DFT results

compound & space group & system & method & remark & result & measured \\
\hline
Pb5GeTe6 & C2/m & - & HSE06 & - & calculated smallest direct gap 1.118 eV & - \\
ThLiNSe & R-3m & - & PBE0-1/3 & - & calculated smallest direct gap 4.159 eV; modulus of rigidity (Hill average) 48.94 GPa; Hill-averaged Young's modulus 123.0 GPa; elastic tensor component C11 162.2 GPa; elastic tensor component C12 68.69 GPa; elastic tensor component C13 44.34 GPa & - \\
1T-HfS2 & P-3m1 & at 4.5 GPa & B3LYP & - & calculated smallest direct gap 2.933 eV & - \\
Ga2Tl2S3Se & Cm & - & HSE12s & - & calculated smallest direct gap 2.381 eV & - \\
Pb5Se4Te & R-3m & biaxial ε∥ = +2%, (0001) plane & HISS+SOC & doubtful: the gap is so narrow that the bands may be crossed or inverted & calculated smallest direct gap 0.298 eV & - \\
Pb2YSbO6 & C2/m & - & HSE06 & - & calculated smallest direct gap 3.497 eV & - \\
SnPb2SSe2 & P-3m1 & biaxial ε∥ = +1%, (10-10) plane & HISS & - & calculated smallest direct gap 0.541 eV; E_strained − E_unstrained 1.633 meV atom⁻¹; mean in-plane stress σ∥ (positive = tensile) 0.945 GPa & - \\
Cu2YLaSe4 & P-3m1 & - & HSE06 & - & calculated smallest direct gap 3.145 eV & - \\
PdLiKCl6 & P312 & -2.4% (11-20) biaxial strain, out-of-plane dimension fixed & r²SCAN & - & calculated smallest direct gap 1.759 eV & - \\
bismuth oxyselenide (Bi2O2Se) & I4/mmm & +1% [100] uniaxial strain, lateral dimensions fixed & DD-RSH-CAM & - & calculated smallest direct gap 1.954 eV & - \\
CaMg2Al2N4 & Cm & - & HSE06 & - & calculated smallest direct gap 3.518 eV & - \\
CdInScSe3 & Cmcm & - & HSE06 & doubtful: this method may have relaxed the cell to another structure than the given one & calculated smallest direct gap 2.037 eV; orientationally averaged effective hole mass (harmonic average) 1.611 m0; modulus of rigidity (Hill average) 9.45 GPa; Hill-averaged Young's modulus 24.23 GPa & - \\
CdZnSeTe & R3m & - & DD-RSH-CAM & - & calculated smallest direct gap 1.774 eV & - \\
ZnMgRb2STe2 & Cm & - & DSH+SOC & - & calculated smallest direct gap 3.619 eV & - \\
3R-molybdenum ditelluride & R3m & at 3 gigapascals & LDA & - & calculated smallest direct gap 1.145 eV & MoTe2 (P63/mmc) at ambient pressure: smallest direct gap 1.03 eV (room-temperature photoluminescence) \\
wurtzite ZnS & P63mc & +0.75% uniaxial strain along [1-100] & r²SCAN & - & calculated smallest direct gap 2.765 eV & unstrained ZnS (2H, P63mc): band gap 3.91 eV (2 K, gap at Gamma) \\
AlBP2 & R3m & at 4 GPa & r²SCAN & - & calculated smallest direct gap 1.951 eV & - \\
MoZnN2 & P63/mmc & +1.5% (10-10) biaxial strain, out-of-plane dimension fixed & HSE06 & - & calculated smallest direct gap 2.230 eV; E_strained − E_unstrained 8.654 meV atom⁻¹; mean in-plane stress σ∥ (positive = tensile) 9.224 GPa & - \\
SnPb3O6 & R-3 & - & DD-RSH-CAM & - & calculated smallest direct gap 2.708 eV & - \\
Pb2CdS3 & Immm & +4.5% biaxial strain in the (001) plane & r²SCAN & - & calculated smallest direct gap 1.429 eV & - \\
rubidium hydrosulfide (RbHS) & P21/m & biaxial ε∥ = -1.5%, (010) plane & RS-DDH & - & calculated smallest direct gap 5.854 eV & - \\
In2Al2PAsSb2 & Cm & under uniaxial strain of -0.5% in the [100] direction & HSE06 & - & calculated smallest direct gap 0.434 eV; E_strained − E_unstrained 0.221 meV atom⁻¹; applied uniaxial stress (σ > 0 for tension) -0.503 GPa & - \\
BeZnTe2 & P-4m2 & -0.8% uniaxial strain along [110] & HSE06 & - & calculated smallest direct gap 2.816 eV & - \\
PbBaSO6 & P312 & with the lattice vectors of RaPbSO6 & HSE06 & - & calculated smallest direct gap 3.105 eV & - \\